First-principles data

Ti₂TaSi₄Ge₂ (C2, #5) by OFR2 => density of states within about 0.4 eV of the Fermi level 0.321 states/eV per atom
CdZn4Te5 (I-4) by GGA-PBEsol => lowest optical phonon at the zone centre (negative if imaginary) 53.51 cm⁻¹
Sc₆SeS₅ (C2/m, #12), phosphorus atom occupying a sulfur lattice site (site 2 of 3), 1 in 20 by r2SCAN+D3(BJ) => substitution energy 0.69 eV
CoPt₂Pd (P4/mmm, #123), (110) face, 3.8 Å film by r²SCAN => work function 5.26 eV
Heusler HfNi₂Al by r²SCAN => lattice constant a 6.042 Å [measured: a = 6.08 Å]
ZrSnSe4, neutral Se vacancy (site 2 of 3) in a sheet, 36-atom cell by HSE06 => calculated widest gap near the Fermi level 0.883 eV, calculated gap between filled and empty levels 0.883 eV
TiSn₂S₂SeTe₃ (P1, #1) by r2SCAN+D3(BJ) => density 5.445 g/cm³, mean distance to the nearest neighbour 2.618 Å, lattice constant a 6.641 Å, lattice constant b 6.650 Å, lattice constant c 7.473 Å, mean distance from Ti to its 6 nearest neighbours 2.648 Å
In₂Ga₃PAs₄ (Imm2, #44), (100) face, 8.2 Å film by LDA => electron affinity 4.08 eV
K₂MnCl₄Br₂ (I4/mmm, #139), (101) face, 22.6 Å film by HISS => calculated band gap 1.66 eV
Ba₃Sr₃Sn₂Te₈ (Pm, #6) by HSE06 => mean distance from Ba to its 6 nearest neighbours 3.418 Å, mean distance from Sr to its 6 nearest neighbours 3.407 Å
SrNiH6 (R-3m), (11-20) surface, 7.0 Å film by r²SCAN => electron affinity 3.46 eV
Zr4S2Se5Te (P3m1), Sb substituting for Te, 1 in 4 by r2SCAN+D3(BJ) => density of states within about 0.4 eV of the Fermi level 0.171 states/eV per atom